First-principles data

We ran PBEsol+U on ordered Sn$_{0.5}$Si$_{0.5}$O$_{2}$ in Cmmm and found that its atomic volume is 9.9 A^3/atom. When LaScTa2O8 in Cm (-0.75% biaxial strain in the (001) plane) is calculated with MACE-MPA-0+D3(BJ) (machine-learned potential), the atomic volume is 13.3 A^3/atom. We ran MACE-MPA-0+D3(BJ) (machine-learned potential) on rock-salt CdS in Fm-3m and found that its atomic volume is 20.0 A^3/atom. Experimentally, CdS (F-43m) has a volume of 24.81 Å³/atom (diffraction). When rock-salt SnSe in Fm-3m is calculated with PBE+SOC, the atomic volume is 27.7 A^3/atom. Measurements on it find a volume of 27.27 Å³/atom (diffraction). We ran PBEsol on BaTaTe$_{3}$ in P6$_{3}$/mmc and found that its atomic volume is 31.1 A^3/atom. We ran PBE on Cu$_{2}$InScO$_{4}$ in P-3m1 and found that its atomic volume is 13.7 A^3/atom. We ran PET-OMAD-S (machine-learned potential) on TlH in Fm-3m and found that its atomic volume is 17.3 A^3/atom. When Li$_{2}$TaNbO$_{6}$ in R-3 is calculated with SevenNet-0 (machine-learned potential), the atomic volume is 11.0 A^3/atom.